Calculated properties

Formula & Space group & Case & Method & Remark & Result & expt. \\
\hline
hexagonal Zn$_4$InGaO$_7$ & #194 & - & PBEsol & - & theoretical minimum direct band gap 0.850 eV & - \\
Ba3Mg2Hf3As10 & Amm2 & - & PBE & - & volume 25.1 Å³ per atom & - \\
1T-HfSe$_2$ & - & -3% isotropic strain within the (0001) plane & rev-vdW-DF2 & - & volume 24.1 Å³ per atom & - \\
orthorhombic ordered NaTa$_{0.5}$Nb$_{0.5}$O$_3$ & #38 & +0.8% axial strain in the [010] direction & PBE & - & E$_{strain}$ 0.480 meV per atom; stress along the uniaxial loading direction (positive for tension) 1.560 GPa & - \\
tetragonal Ca$_4$Bi$_2$O & #139 & +1.5% axial strain in the [001] direction & PBEsol & - & E$_{strain}$ 1.187 meV per atom; stress along the uniaxial loading direction (positive for tension) 1.068 GPa & - \\
Cu3Au-type Pt$_3$Mn & - & ↑↓↑↓ spin stacking of (001) planes & PBE & - & net spin moment 0.00 Bohr magnetons per atom & Pt3Mn (Cu3Au type, Pm-3m): saturation moment per atom = 1.03 μB (77 K) \\
cubic ordered Sn$_{0.125}$Si$_{0.875}$ & #215 & +0.5% axial strain in the [110] direction & PBEsol & doubtful: the gap is so narrow that the bands may be crossed or inverted & theoretical band gap 0.08 eV & - \\
FeCo3Ni3Ge & P4mm & - & PET-OMat-S (machine-learned potential) & - & single-crystal elastic constant C44 116.1 GPa & - \\
RuNiAl2 & Cmmm & - & PBEsol & - & volume 12.5 Å³ per atom & - \\
orthorhombic In$_2$GaAl$_4$P$_7$ & #44 & - & PBE & - & hole eff. mass (directional harmonic avg.) 0.374 m0 & - \\
orthorhombic Se & #51 & -3% isotropic strain within the (001) plane & r2SCAN+D3(BJ) & - & theoretical band gap 0.00 eV & unstrained Se (hexagonal, P3121): band gap = 1.74 eV (300 K, direct) \\
monoclinic BaZnOSe & #6 & -3% isotropic strain within the (001) plane & PBE & - & cell parameter a 7.006 Å; b-axis lattice constant 3.727 Å; c 13.82 Å; ρ 5.500 g/cc; mean distance to the closest neighbouring atom 2.267 Å; distance from zinc to the closest atom in its first coordination shell 1.894 Å & - \\
tetragonal ordered LiTa$_{0.5}$Nb$_{0.5}$O$_3$ & #123 & - & LDA & - & volume 11.9 Å³ per atom & - \\
trigonal HfSSe & #156 & +1% equibiaxial strain in (0001), other strain components zero & GW (G₀W₀@PBE) & - & theoretical minimum direct band gap 2.556 eV & - \\
In2Ga3AlAs6 & P1 & - & r2SCAN & - & effective mass of electrons 0.05 m0 & - \\
monoclinic ordered AlP$_{0.25}$As$_{0.5}$Sb$_{0.25}$ & #6 & - & PET-MAD-S 1.6 (machine-learned potential) & - & Hill shear modulus 37.88 GPa; polycrystalline Young's modulus (Hill) 95.09 GPa; Poisson's ratio (Hill) 0.255; empirical Vickers hardness estimate 5.721 GPa; polycrystalline longitudinal sound velocity 5.673 km/s; v$_t$ (polycrystal) 3.253 km/s & - \\
tetragonal ordered CdS$_{0.5}$Se$_{0.5}$ & #115 & +2% axial strain in the [100] direction & Stillinger-Weber (force field) & - & frequency of the lowest Γ-point optical mode (negative values denote imaginary frequencies) 116.3 cm^-1 & - \\
rhombohedral Co$_2$Ni$_2$Al$_3$ & #166 & - & PBEsol & - & mean density of states in a window of roughly ±0.2 eV centred on E$_F$ 1.033 states/eV per atom; spin polarisation in the vicinity of the Fermi level -46.77 %; maximum site-projected spin moment 1.357 μ_B & - \\
orthorhombic ZrGe$_2$SiO$_8$ & #65 & -0.8% isotropic strain within the (001) plane & revPBE & - & E$_{strain}$ 1.225 meV per atom; mean in-plane normal stress in the tension-positive convention -2.451 GPa & - \\
trigonal ordered VS$_{0.5}$Se$_{1.5}$ & #164 & - & PBE & - & mean density of states in a window of roughly ±0.4 eV centred on E$_F$ 0.415 states/eV per atom; spin polarisation in the vicinity of the Fermi level -18.00 %; maximum site-projected spin moment 1.210 μ_B & - \\
HInO2 & Pmn21 & - & HSE06@PBE & - & theoretical minimum direct band gap 3.787 eV & optical gap = 3.7 eV (at an unstated temperature, by diffuse reflectance, on a powder) \\
rhombohedral ordered Cd$_{0.5}$Zn$_{0.5}$S$_{0.5}$Se$_{0.5}$ & #160 & - & Stillinger-Weber (force field) & - & volume 23.6 Å³ per atom & - \\
trigonal SnGeSi$_4$ & #156 & - & HSE06 & doubtful: the step to a band edge, which was taken from another method's bands, may not hold here & theoretical minimum direct band gap 0.854 eV & - \\
hexagonal ZrN & #194 & +0.5% axial strain in the [0001] direction & AM05 & doubtful & average v$_F$ 4.755 10⁵ m/s & - \\